Electronic dielectric constant: theory against experiment

rutile VO2: calculated: DFT-HSE06 7.78; r²SCAN+U shifted to the HSE06 gap 7.32 | expt.: 9 (rutile, along c, 353 K, metallic phase, free-carrier contribution excluded, infrared lattice modes)
rock-salt NaF: calculated: DFT (LDA) 1.89; DFT-r2SCAN 1.816; DFT-PBEsol 1.884; r²SCAN with independent particles and G0W0's gap, on the r²SCAN structure 1.66; PBE0 1.77 | expt.: 1.758 (at 589 nm, at sodium D line, not extrapolated to infinite wavelength); 1.74 (NaCl structure, square of refractive index)
2H β-GaSe: calculated: DFT-r2SCAN 6.79; r²SCAN with independent particles and HSE06's gap 7.45; DFT-HSE06 6.6; r²SCAN with independent particles and vdW-DF-cx's gap 8.67; r²SCAN+rVV10 and r²SCAN 6.79 | expt.: 5.76 (hexagonal, along c); 7.44 (hexagonal, in the basal plane)
perovskite RbMnF3 (Pm-3m): calculated: DFT (LDA) 3.02; DFT-PBEsol 2.8; PBE+U 2.36; PBE0 2.25; DFT-HSE06 2.25 | expt.: 2.09 (single crystal, infrared reflectivity at room temperature); 2.1 (300 K, infrared reflectivity)
perovskite KNiF3 (Pm-3m): calculated: r²SCAN+U shifted to the HSE06 gap 2.3 | expt.: 2.3 (cubic perovskite); 2.14 (infrared reflectivity fit)
α′-NaV2O5: calculated: DFT-HSE06 19.3; r²SCAN+U shifted to the HSE06 gap 6.12; r²SCAN+U with independent particles and HSE06's gap, on the r²SCAN+U structure 6.13; DFT-PBE 6.86; DFT-PBEsol 7.97 | expt.: 7.7 (single crystal, along b, 300 K, oscillator fit to infrared reflectivity); 4.9 (single crystal, along a, 300 K, oscillator fit to infrared reflectivity); 3.9 (single crystal, along c, 300 K, oscillator fit to infrared reflectivity)
NiO (Fm-3m): calculated: DFT (LDA) 38; DFT-HSE06 5.11; DFT-PBE 16.9; DFT-PBEsol 22.3; PBE0 5.05 | expt.: 5.4; 5.7 (298 K); 5.43; 5.25 (at room temperature, by infrared reflectivity, on a single crystal)
CoSb3 skutterudite: calculated: r²SCAN shifted to the HSE06 gap 23.1; DFT-r2SCAN 26.5 | expt.: 25.6 (far-infrared reflectivity); 25 (skutterudite, approximate)